Computed values

Ta7V (space group Pmmm) by PBEsol => volume 17 Å³/atom
Mn2AlGa (space group P4/mmm) by HSE06 => average DOS within approximately ±0.2 eV of the Fermi level 0.369 states/eV per atom, spin polarization ratio near the Fermi energy -25.12 %, largest atomic spin magnetic moment 4.229 μB
Hf₃Co₄Ge₄ (space group Immm, orthorhombic) by r2SCAN => lattice constant a 3.793 Å, unit cell dimension b 6.575 Å, length of lattice vector c 12.78 Å, theoretical density 11.06 g cm⁻³, mean nearest-neighbor separation 2.463 Å
C₄H₁₂Ag₂N₄O₈Pt (space group P2₁/c, monoclinic), external pressure of 2 GPa by DD-RSH-CAM => theoretical energy band gap 4.7 eV
CsCd4Bi3 (space group P4/mmm) by TPSS => optical reflectivity at a wavelength of 589 nm 52.59 %, real part of the complex refractive index at 589 nm 3.843, optical extinction coefficient at a wavelength of 589 nm 2.995, real part of the complex refractive index at 193 nm 0.533, optical extinction coefficient at a wavelength of 193 nm 1.597
BaAl2Ti2O8 (space group P-3) by rigid-ion Morse (force field) => elastic stiffness coefficient c44 24.72 GPa, Hill-averaged Poisson ratio 0.298, isotropic aggregate VP 5.680 km s⁻¹, transverse sound velocity vt of the polycrystalline aggregate 3.046 km s⁻¹, elastic Debye temperature θD 401.8 K
LaFeCN (space group P4/nmm, tetragonal), external pressure of 15 GPa by PBEsol => volume 11 Å³/atom
Mg4TaAg5 (space group P4/mmm) by N12-SX => theoretical energy band gap 0.0 eV
HfPd₄Al₃ (space group R3̄m, rhombohedral) by r2SCAN-L => average DOS within approximately ±0.2 eV of the Fermi level 0.480 states/eV per atom
Zn₂HgN₆F₆ (space group C2/m, monoclinic) by DD-RSH-CAM => theoretical energy band gap 9.3 eV
InGaS3 (space group P61), -4.5% uniaxial strain along [0001] by PBEsol+D3(BJ) => theoretical energy band gap 2.1 eV [lab value: unstrained InGaS3 (P61): band gap 2.73 eV (imaging spectroscopic ellipsometry)]
FeCdSn₅ (space group Ama2, orthorhombic) by LDA => average DOS within approximately ±0.4 eV of the Fermi level 0.611 states/eV per atom